Calculated properties

r²SCAN predicts that Fe2Ru(CN)6 (P-31m, No. 162) has a calculated bandgap of 0.8 eV.

r²SCAN gives Mn3Fe8SiS16 (P-4m2, No. 115) a volumetric mass density of 3.77 g cm⁻³, a formation energy ΔEcp relative to the most competing phases of 69 meV/atom, a crystal binding energy relative to isolated atoms of 4.16 eV per atom and a total density of states (TDOS) at EF of 0.42 per eV per atom.

r2SCAN+D4 gives Bi2O3 (C2, No. 5) an average volume per atom of 17 Å3/atom. In the lab, Bi2O3 (P-421c) shows a volume of 16.88 Å³/atom (diffraction).

r²SCAN gives orthorhombic perovskite NaMnF3 a formation enthalpy of -2.9 eV per atom.

r2SCAN+rVV10 predicts that NbF4 (I4/mmm, No. 139) has a calculated direct band gap of 1.10 eV.

r2SCAN+rVV10 predicts that Y(BH4)Br2 (Imm2, No. 44) has a magnetization M of 0.0 μB/atom.

r2SCAN+U predicts that MnF4 (C2, No. 5) has a formation enthalpy of -2.4 eV per atom. In the lab, MnF4 (phase not stated) shows a formation enthalpy of -1108 kJ/mol (298 K).

r²SCAN gives Ca2Al2O5 (Ima2, No. 46) a volumetric mass density of 3.50 g cm⁻³, a formation energy ΔEcp relative to the most competing phases of -2 meV/atom and a crystal binding energy relative to isolated atoms of 6.15 eV per atom. Experiment gives it a density of 3.481 g/cm³ (X-ray density).

GGA-PBE predicts that Ti2VRh3As3 (I-4m2, No. 119) has a magnetization M of 0.1 μB/atom.

r²SCAN gives Mo2Ni3Si (P63/mmc, No. 194) a shear elastic modulus of 144.6 GPa and an elastic modulus (E) of 367 GPa.

r²SCAN predicts that Zr4MoBeSi2 (I4/mcm, No. 140) has a maximum on-site magnetic moment of 0.13 μB, a saturation magnetization of 0.07 T, a spin polarization ratio at the Fermi energy (absolute value) of 1 % and an energy of the lowest non-ferromagnetic order relative to the ferromagnetic state of 4 meV per magnetic atom.

r2SCAN+U+rVV10 gives LiRhO2 (Cmc21, No. 36) (no spin) a volumetric mass density of 6.21 g cm⁻³.

r2SCAN+U gives Na3Fe2PdO6 (C2/m, No. 12) a formation enthalpy of -1.6 eV per atom.

r2SCAN+U gives Cs3CoFeO5 (P21/m, No. 11) a magnetization M of 0.0 μB/atom.

r²SCAN predicts that SrIn4 (C2/m, No. 12) has a total density of states (TDOS) at EF of 0.16 per eV per atom.

r2SCAN+rVV10 predicts that ZrVCrIn (F-43m, No. 216) has a formation enthalpy of -0.2 eV per atom.

r²SCAN predicts that Sc3Zr3BeP2 (P-62m) has a magnetization M of 0.2 μB/atom.

r2SCAN+U gives PbSb2O6-type SrSb2O6 (P-31m) a magnetization M of 0.0 μB/atom.

GGA-PBE predicts that VP2O7 (P21/m, No. 11) has a calculated bandgap of 0.2 eV.

HSEsol gives NaMg2AlTe4 (I-4, No. 82) an average volume per atom of 33 Å3/atom.

r²SCAN predicts that CeFe2GeC (Cmcm, No. 63) has a formation enthalpy of -0.3 eV per atom.

r²SCAN gives Y6Fe13Sb (I4/mcm) (remark: the magnetic order is undecided) a maximum on-site magnetic moment of 2.88 μB, a saturation magnetization of 0.00 T, a spin polarization ratio at the Fermi energy (absolute value) of 0.0 % and an energy of the lowest non-ferromagnetic order relative to the ferromagnetic state of -1 meV per magnetic atom.

vdW-DF-cx gives Sm(OH)S·H2O (Cm) an average volume per atom of 12 Å3/atom.

r2SCAN+U+rVV10 gives Co4RhO5(OH)5 (P21, No. 4) an average volume per atom of 8 Å3/atom.